First-principles data

[WC] Hf₃CN₂ [C2/m]: density of states within about 0.4 eV of the Fermi level = 0.264 states/eV per atom
[DFT-HSE06] Nb₂Mo₅ [I4/mmm]: formation energy = -0.11 eV/atom
[DFT-PBEsol] NaAgBaFeV2O8 [P3m1], -1% biaxial strain in the (0001) plane: volume = 12.5 Å³/atom
[DFT-HSE06] Sr₂Cu₂Al [R3̄m], biaxially strained by +1.2% in the (0001) plane: calculated band gap = 0.00 eV
[PBEsol+DMFT] Cr₄Al₁₁ [P1̄]: largest lasting moment of a d shell in the paramagnet = 1.568 μB, largest instantaneous moment of a d shell = 2.485 μB, mass enhancement of the quasiparticles = 2.397
[AM05] NbCo₂Ag [P4/mmm], P4/mmm-ordered, unlike-pair fraction 33% (remark: doubtful: it includes the strain energy of another functional's geometry): energy relative to the Fm-3m order = -38.80 meV/atom
[DFT-r2SCAN] YBa2Au3O6 [P4/mmm], on the lattice of YBa2Cu3O6 (remark: doubtful): density of states within about 0.4 eV of the Fermi level = 0.152 states/eV per atom
[DFT-PBEsol] Lu₃O₄I [P4/mmm]: calculated band gap = 1.08 eV
[PET-OMat-S (machine-learned potential)] Hf₃TiRh₄Ge₄ [Pm]: volume = 16.3 Å³/atom
[rVV10] krypton [P6₃/mmc], at p = 1.5 GPa: volume = 36.1 Å³/atom
[DFT-PBEsol] In₂Al₅Sb₆As [R3m]: volume = 29.8 Å³/atom
[DFT-HSE06] CuSnBi [R3̄m] (remark: doubtful): density of states within about 0.2 eV of the Fermi level = 0.296 states/eV per atom
[DFT-HSE06] InCuO [P2₁/m] (remark: doubtful: it includes the strain energy of another functional's geometry): formation energy = -0.45 eV/atom
[DFT-r2SCAN] Mg₅TaO₆ [C2/m] (remark: doubtful: a missing or small moment may come from starting with too little spin, or none): mean distance from the Ta site to its 6 nearest neighbours = 2.224 Å
[BEEF-vdW] Hf₃TiSe₈ [R3̄m] (remark: doubtful: the gap is so narrow that the bands may be crossed or inverted): calculated smallest direct gap = 0.103 eV
[DFT-HSE06] CrPd₅Cu₂ [I4/mmm] (remark: not the ground state; doubtful: the cell isn't fully relaxed): formation energy = -0.21 eV/atom
[DFT-r2SCAN] lithium thiogallate [I4̄2d]: bulk modulus = 48 GPa
[PBEsol+DMFT] Mn2MoN [R3m], +2% biaxial strain in the (11-20) plane: largest lasting moment of a d shell in the paramagnet = 1.421 μB, largest instantaneous moment of a d shell = 2.457 μB, mass enhancement of the quasiparticles = 2.340
[DFT-PBEsol] RhNi2Cu2Al5 [P4mm], +1% biaxial strain in the (001) plane, other dimensions held: calculated band gap = 0.00 eV
[DFT-r2SCAN] LaPd₄Al₃ [C2/m], biaxially strained by -1% in the (0001) plane: lattice constant a = 7.352 Å, lattice constant b = 4.245 Å, lattice constant c = 9.309 Å, density = 7.647 g/cm³, mean distance to the nearest neighbour = 2.617 Å, shortest distance from La to its first shell of neighbours = 3.148 Å
[DFT-r2SCAN] Ti₂N₂Se [P3̄m1], in the Ti₂N₂S lattice: density of states within about 0.2 eV of the Fermi level = 0.090 states/eV per atom, shear modulus (Hill average) = 94.62 GPa, Young's modulus (Hill average) = 247.2 GPa, elastic constant C11 = 322.8 GPa, elastic constant C12 = 180.7 GPa, elastic constant C13 = 141.8 GPa
[DFT-r2SCAN] Mn₃Co₄Al [Cmcm]: density of states within about 0.4 eV of the Fermi level = 0.688 states/eV per atom, spin polarisation near the Fermi level = 44.26 %, largest spin moment on one atom = 3.070 μB, energy relative to the I4/mmm order = -5.576 meV/atom
[mBEEF] nickel titanate [R32], biaxially strained by -4.5% in the (0001) plane (remark: not the ground state): magnetic moment = 0.40 μB/atom [measured: unstrained NiTiO3 (R-3): saturation moment per atom = 0.446 μB (in a saturating field, 1.5 K, pulsed-field magnetisation)]
[MACE-MPA-0 (machine-learned potential)] SrRu2O6 [P-31m]: formation energy = -1.60 eV/atom